1. monoclinic Ca2Mg2As2O (C2/m): G₀W₀@r²SCAN G₀W₀ onset energy for fast impact ionization by hot electrons 5.26 eV, calculated G₀W₀ bandgap E_g entering the impact ionisation rates 2.55 eV, hole energy at the onset of rapid impact ionization from G₀W₀ 9.8 eV, one-shot GW lifetime of electrons 15 eV above the bottom of the conduction band 0.40 fs
2. monoclinic InAlTe3 (Cc): G₀W₀@r²SCAN G₀W₀ onset energy for fast impact ionization by hot electrons 5.43 eV, calculated G₀W₀ bandgap E_g entering the impact ionisation rates 1.94 eV, hole energy at the onset of rapid impact ionization from G₀W₀ 4.1 eV, one-shot GW lifetime of electrons 15 eV above the bottom of the conduction band 0.52 fs
3. 3R-MoS2: G₀W₀@r²SCAN G₀W₀ onset energy for fast impact ionization by hot electrons 4.94 eV, calculated G₀W₀ bandgap E_g entering the impact ionisation rates 1.39 eV, hole energy at the onset of rapid impact ionization from G₀W₀ 4.4 eV, one-shot GW lifetime of electrons 15 eV above the bottom of the conduction band 0.46 fs
4. Bi2Ge2S5 (P-3m1): G₀W₀@r²SCAN G₀W₀ onset energy for fast impact ionization by hot electrons 4.36 eV, calculated G₀W₀ bandgap E_g entering the impact ionisation rates 1.01 eV, hole energy at the onset of rapid impact ionization from G₀W₀ 3.9 eV, one-shot GW lifetime of electrons 15 eV above the bottom of the conduction band 0.46 fs
5. Mg2CdO3 (P-3m1): G₀W₀@r²SCAN G₀W₀ onset energy for fast impact ionization by hot electrons 12.06 eV, calculated G₀W₀ bandgap E_g entering the impact ionisation rates 4.40 eV, hole energy at the onset of rapid impact ionization from G₀W₀ 16.9 eV, one-shot GW lifetime of electrons 15 eV above the bottom of the conduction band 3.76 fs
6. orthorhombic MgSn2O5 (Cmcm): G₀W₀@r²SCAN G₀W₀ onset energy for fast impact ionization by hot electrons 12.57 eV, calculated G₀W₀ bandgap E_g entering the impact ionisation rates 4.39 eV, hole energy at the onset of rapid impact ionization from G₀W₀ 7.1 eV, one-shot GW lifetime of electrons 15 eV above the bottom of the conduction band 4.54 fs
7. cubic TiSb12O20 (I23): G₀W₀@r²SCAN G₀W₀ onset energy for fast impact ionization by hot electrons 6.91 eV, calculated G₀W₀ bandgap E_g entering the impact ionisation rates 3.74 eV, hole energy at the onset of rapid impact ionization from G₀W₀ 6.2 eV, one-shot GW lifetime of electrons 15 eV above the bottom of the conduction band 0.74 fs
8. zinc-blende GaP (F-43m): G₀W₀@r²SCAN G₀W₀ onset energy for fast impact ionization by hot electrons 5.98 eV, calculated G₀W₀ bandgap E_g entering the impact ionisation rates 2.40 eV, hole energy at the onset of rapid impact ionization from G₀W₀ 5.5 eV, one-shot GW lifetime of electrons 15 eV above the bottom of the conduction band 0.51 fs [expt.: band gap = 2.26 eV (cubic, 300 K)]
9. rhombohedral Cd4Te3S (R3m): G₀W₀@r²SCAN G₀W₀ onset energy for fast impact ionization by hot electrons 6.93 eV, calculated G₀W₀ bandgap E_g entering the impact ionisation rates 1.29 eV, hole energy at the onset of rapid impact ionization from G₀W₀ 7.8 eV, one-shot GW lifetime of electrons 15 eV above the bottom of the conduction band 0.60 fs
10. trigonal MoTeSe (P-3m1): G₀W₀@r²SCAN G₀W₀ onset energy for fast impact ionization by hot electrons 3.04 eV, calculated G₀W₀ bandgap E_g entering the impact ionisation rates 0.86 eV, hole energy at the onset of rapid impact ionization from G₀W₀ 3.6 eV, one-shot GW lifetime of electrons 15 eV above the bottom of the conduction band 0.51 fs
11. tetragonal BaSe3 (P-421m): G₀W₀@r²SCAN G₀W₀ onset energy for fast impact ionization by hot electrons 6.01 eV, calculated G₀W₀ bandgap E_g entering the impact ionisation rates 2.31 eV, hole energy at the onset of rapid impact ionization from G₀W₀ 4.2 eV, one-shot GW lifetime of electrons 15 eV above the bottom of the conduction band 0.59 fs [expt.: band gap = 1.6 eV (powder, optical absorption edge)]
12. orthorhombic BaCdF4 (Cmc21): G₀W₀@r²SCAN G₀W₀ onset energy for fast impact ionization by hot electrons 14.25 eV, calculated G₀W₀ bandgap E_g entering the impact ionisation rates 7.62 eV, one-shot GW lifetime of electrons 15 eV above the bottom of the conduction band 6.39 fs
13. NbO2 (P21/c): G₀W₀@r²SCAN G₀W₀ onset energy for fast impact ionization by hot electrons 2.02 eV, calculated G₀W₀ bandgap E_g entering the impact ionisation rates 0.87 eV, hole energy at the onset of rapid impact ionization from G₀W₀ 5.0 eV, one-shot GW lifetime of electrons 15 eV above the bottom of the conduction band 0.78 fs [expt.: NbO2 (I41/a): band gap = 0.88 eV]
14. tetragonal AgHg2GaTe4 (I-42m): G₀W₀@r²SCAN G₀W₀ onset energy for fast impact ionization by hot electrons 5.45 eV, calculated G₀W₀ bandgap E_g entering the impact ionisation rates 0.50 eV, hole energy at the onset of rapid impact ionization from G₀W₀ 4.2 eV, one-shot GW lifetime of electrons 15 eV above the bottom of the conduction band 0.57 fs
15. rhombohedral HfBr2 (R3m): G₀W₀@r²SCAN G₀W₀ onset energy for fast impact ionization by hot electrons 3.01 eV, calculated G₀W₀ bandgap E_g entering the impact ionisation rates 1.23 eV, hole energy at the onset of rapid impact ionization from G₀W₀ 6.0 eV, one-shot GW lifetime of electrons 15 eV above the bottom of the conduction band 0.54 fs
16. behoite (Be(OH)2): G₀W₀@r²SCAN G₀W₀ onset energy for fast impact ionization by hot electrons 16.32 eV, calculated G₀W₀ bandgap E_g entering the impact ionisation rates 9.40 eV, hole energy at the onset of rapid impact ionization from G₀W₀ 18.1 eV, one-shot GW lifetime of electrons 15 eV above the bottom of the conduction band 16.24 fs